Computed values

MACE-MPA-0 (machine-learned potential) run on Y3Sc2AlN6 (space group C2/m) finished: volume = 12.8 Å³/atom
optB88-vdW run on Hf₂SnS₂Se₄ (space group No. 156), (0001) biaxial strain, ε = +1.5% finished: volume = 25.4 Å³/atom
HSE06 run on NiAlH₆ (space group No. 148) finished: volume = 7.9 Å³/atom
rVV10 run on YBiS₂Se (space group No. 10) finished: volume = 27.5 Å³/atom
optB88-vdW run on ordered ZnS₀.₂₅Te₀.₇₅ (space group No. 156) finished: volume = 27.5 Å³/atom
rVV10 run on Hf₂SnSSe₅ (space group No. 156), +1.6% strain applied along the [112̄0] axis finished: volume = 26.0 Å³/atom
HSE06 run on Hg₃STe₂ (space group No. 5) finished: volume = 32.0 Å³/atom
LDA run on ordered CdSe₀.₈Te₀.₂ (space group No. 160) finished: volume = 28.7 Å³/atom
LDA run on Ga₂S₂Te (space group No. 9), +1.5% strain applied along the [100] axis finished: volume = 24.5 Å³/atom
HSE06 run on YScSe₂ (space group No. 123) finished: volume = 22.1 Å³/atom
PBEsol run on rocksaline MgMoN₂, (101̄0) biaxial strain, ε = +1.5% finished: volume = 9.8 Å³/atom; vs measured: unstrained MgMoN2 (P63/mmc): volume 9.68 Å³/atom (298 K, diffraction)
r2SCAN run on ZrNbN2 (space group Pmmn) finished: volume = 11.4 Å³/atom
PET-MAD-S 1.6 (machine-learned potential) run on Ra₂AuInO₄ (space group No. 123), (110) biaxial strain, ε = +0.75% finished: volume = 19.5 Å³/atom
r²SCAN+D3(BJ) run on ZrPtSSe3 (space group P3m1) finished: volume = 22.9 Å³/atom
PET-OMAD-S (machine-learned potential) run on Ti₄Mo (space group No. 87) finished: volume = 16.2 Å³/atom
r2SCAN run on FrGaO2 (space group I-42d) finished: volume = 18.5 Å³/atom
PBEsol run on Ag3NbS2Te2 (space group Cmm2) finished: volume = 28.3 Å³/atom
r²SCANh+SOC run on Sn₂PbSSeTe (space group No. 107) finished: volume = 29.2 Å³/atom
SevenNet-l3i5 (machine-learned potential) run on Mg3BAsO3 (space group P63/mmc) finished: volume = 14.2 Å³/atom
vdW-DF run on CaIn₂PbCl₆ (space group No. 146) finished: volume = 34.2 Å³/atom
PBEsol run on Pb₂SnSeTe₂ (space group No. 44) finished: volume = 30.9 Å³/atom
EAM (force field) run on Al (space group No. 229) finished: volume = 15.6 Å³/atom; vs measured: Al (Fm-3m): volume 16.41 Å³/atom (diffraction)
r2SCAN run on TaNb₃B₃C (space group No. 8) finished: volume = 11.1 Å³/atom
r2SCAN run on Nb₃Ru (space group No. 123) finished: volume = 16.8 Å³/atom